Calculations on the (100) surface of CuBiO3 [Pnma] (13.2 Å film) with GGA-PBEsol yield a mean distance to the nearest neighbour of 1.939 Å, a distance between the film's outermost nuclei of 11.23 Å and a shortest distance between two atoms of 1.831 Å.
Calculations on orthorhombic Ir2NiCu2Al5 [Amm2, no. 38] with r²SCAN+rVV10 (remark: doubtful: it includes the strain energy of another functional's geometry) yield a formation energy of -0.6 eV/atom.
Calculations on triclinic K3Rb5Pd4S4Se4 [P1, no. 1] with MACE-MPA-0+D3(BJ) (machine-learned potential) yield a volume of 26 Å³/atom.
With r²SCAN, we obtain for Zr3PtRhPdAlIn2 [Pm] an elastic Debye temperature of 339.8 K.
With r²SCAN+SOC, we obtain for a neutral Hf-on-Zr antisite in Hf3ZrNb2N6 [P-6m2] (48-atom cell, from the pure elements) a formation energy of 0.1 eV.
With optPBE-vdW, we obtain for the (010) surface of LaN2 [C2/c] (4.1 Å film) a work function of 2.6 eV.
Calculations on Ba3SrBi2S [Immm] with r²SCAN+SOC (remark: doubtful: the cell and its end members may not have kept one structure) yield an energy of mixing from Sr4Bi2S and Ba4Bi2S in the I4/mmm structure of -29.68 meV/atom.
With r²SCAN, we obtain for the (110) surface of CaSc4Pd5 [P4/mmm] (9.4 Å film) a density of states within about 0.2 eV of the Fermi level of 0.597 states/eV per atom.
With HSE, we obtain for neutral antisite Ti on the Nb sublattice (Ti_Nb) (site 2 of 2) in tetragonal Nb2TiMoC4 [I-4m2, no. 119] (supercell size: 32 atoms) a density of states within about 0.4 eV of the Fermi level of 0.329 states/eV per atom.
Calculations on the cubic IrSn2 (311) surface [Fm-3m, no. 225] (7.7 Å slab) with GGA-PBEsol yield a surface energy of 1.3 J/m2.
With GGA-PBEsol, we obtain for a (100)-oriented slab of Fe10Si (t ≈ 10 Å, outermost Fe atoms replaced with Ru) a density of states within about 0.2 eV of the Fermi level of 1.058 states/eV per atom, a spin polarisation near the Fermi level of -2.36 % and a largest spin moment on one atom of 2.688 μB.
Calculations on neutral antisite Al on the Ga sublattice (Al_Ga) in trigonal CoGa2Al6 [P31m, no. 157] (54-atom cell, μi = μi(pure element)) with r²SCAN+SOC yield a formation energy of 0.3 eV.
Calculations on a substitutional Fe impurity at the Ta site (Fe_Ta) in rhombohedral TaMoS4 [R3m, no. 160] (1/4 substitution) with rVV10 yield a substitution energy of 1.6 eV.
Calculations on the (010) surface of Tl2Cu2HfSe4 [C2/m] (7.7 Å film) with HSE yield a mean distance to the nearest neighbour of 2.583 Å, a distance between the film's outermost nuclei of 6.548 Å and a shortest distance between two atoms of 2.368 Å.
Calculations on a neutral Sr vacancy (site 1 of 4) in Sr4Ti4O11 [Pmm2] (38-atom cell) with GGA-PBEsol yield a density of states within about 0.4 eV of the Fermi level of 0.223 states/eV per atom, a spin polarisation near the Fermi level of 23.88 %, a net spin moment of the cell of 1.86 μB and a largest spin moment on one atom of 0.122 μB.
Calculations on the orthorhombic RbAg2Cl3 (100) surface [Immm, no. 71] (8.5 Å slab) with SCAN+rVV10 yield a calculated band gap of 2.2 eV.
With HISS, we obtain for tetragonal Rb4IrO4 [I4/m, no. 87] (remark: not the ground state; doubtful) an electron effective mass of 3.25 m_e.
Calculations on tetragonal Hf2TaIr [P4/mmm, no. 123] with GGA-PBEsol yield a density of states within about 0.4 eV of the Fermi level of 0.842 states/eV per atom.
Calculations on monoclinic MgZr3Sc3Sn [Pm, no. 6] with HSE yield a calculated band gap of 0.0 eV.
Calculations on monoclinic Rb2Ag4S3 [C2/m, no. 12] with r²SCAN yield a lattice constant a of 18.09 Å, a lattice constant b of 4.298 Å and a lattice constant c of 11.86 Å. In experiments on it, a = 17.88, b = 4.331, c = 11.849 Å (powder, Guinier X-ray diffraction, on the paper's own axes).
With GGA-PBEsol, we obtain for Hf3N [R-3c] a lowest optical phonon at the zone centre (negative if imaginary) of 87.85 cm⁻¹.
With PET-OMAD-S (machine-learned potential), we obtain for a neutral Zn-on-Sc antisite in Ca3Sc3ZnS8 [R-3m] (60-atom cell, from the pure elements) a formation energy of 3.2 eV.
Calculations on a neutral interstitial H atom (H_i) in trigonal KAg3CdC6N6 [P312, no. 149] (34-atom cell, μi = μi(pure element)) with mBEEF (remark: doubtful: it includes the strain energy of another functional's geometry) yield a formation energy of 1.6 eV.
Calculations on the neutral N self-interstitial (N_i) in triclinic YHf2Zr3N6 [P-1, no. 2] (36-atom cell, μi = μi(pure element)) with LDA (remark: doubtful: it includes the strain energy of another functional's geometry) yield a formation energy of 1.4 eV.